First-principles data

Q: What does TM give for a neutral O vacancy (site 8 of 8) in ordered Sr0.25Ca0.75SnO3 in Pm (relative to the pure elements, supercell of 40 atoms) (remark: doubtful: it includes the strain energy of another functional's geometry)?
A: The E_f is 4.61 eV.

Task: estimate the DFT-HSE06 result for the (110) surface of MgZnTe2 in I-42d (6.7 Å film).
Answer: conduction band minimum below the vacuum level 3.25 eV

Task: estimate the r2SCAN+rVV10 result for Rb2Te5 (001) in C2/m (10.2 Å slab).
Answer: valence band maximum below the vacuum level 3.42 eV

Task: estimate the DFT-r2SCAN result for Fr2Ga3 in Fmmm.
Answer: lattice constant a 8.819 angstrom, b 8.819 angstrom and lattice constant c 17.63 angstrom

Task: estimate the DFT-HSE06 result for Na replacing Ag in SrAg2GeS4 in I222 (site fraction 1/8).
Answer: calculated largest spacing between adjacent energy levels near the Fermi level 1.628 eV and calculated energy gap between occupied and unoccupied states 1.628 eV
When undoped SrAg2GeS4 (tetragonal Ag2BaGeS4 type, I-42m) is measured, the band gap is 1.73 eV (powder, diffuse reflectance).

Q: What does DFT-r2SCAN give for Ta2WMo2 in Fmm2?
A: The lattice constant a is 3.202 angstrom, the b is 4.599 angstrom, the lattice constant c is 22.42 angstrom, the crystallographic density D_x is 14.84 g/cm^3, the average nearest-neighbor distance is 2.733 angstrom and the shortest interatomic distance d_min is 2.690 angstrom.

Task: estimate the r2SCAN+SOC result for Ir3Cu2 in R-3m.
Answer: N(E) within ~0.2 eV of E_F 0.901 states/eV per atom

Q: What does HSEsol give for Ir2Co2PtAl5 in C2/m?
A: The N(E) within ~0.4 eV of E_F is 0.246 states/eV per atom.

Q: What does BEEF-vdW give for FeRh5Ga4 (110) in P4/mmm (4.2 Å slab)?
A: The N(E) within ~0.2 eV of E_F is 0.665 states/eV per atom and the highest spin moment of any atom is 3.179 μ_B.

Q: What does DFT-PBEsol give for SmNi2Si2 in I4/mmm?
A: The volume per atom is 15.1 Å3/atom.
Experiment gives SmNi2Si2 (I4/mmm) a volume of 15.30 Å³/atom (diffraction).

Task: estimate the DFT-r2SCAN result for the (100) surface of Rb2CuAuCl6 in I4/mmm (3.5 Å film).
Answer: conduction band minimum below the vacuum level 5.19 eV

Q: What does DFT-HSE06 give for KAgC2 in P42/mmc?
A: The volume per atom is 26.3 Å3/atom.

Q: What does DFT-HSE06 give for ScIn2N3 (010) in Immm (11.6 Å slab)?
A: The valence band maximum below the vacuum level is 4.52 eV.

Q: What does vdW-DF3-opt2 give for BaMg2N2O8 in P-3?
A: The m_e* is 0.58 m_0.

Task: estimate the DFT-HSE06 result for MoCoNi2Si5 (100) in I-4m2 (3.8 Å slab).
Answer: N(E) within ~0.2 eV of E_F 0.533 states/eV per atom

Task: estimate the SevenNet-l3i5 (machine-learned potential) result for a neutral O vacancy (site 1 of 2) in H3CuZnO3Cl in P21/m (36-atom cell, from the pure elements).
Answer: E_f 2.89 eV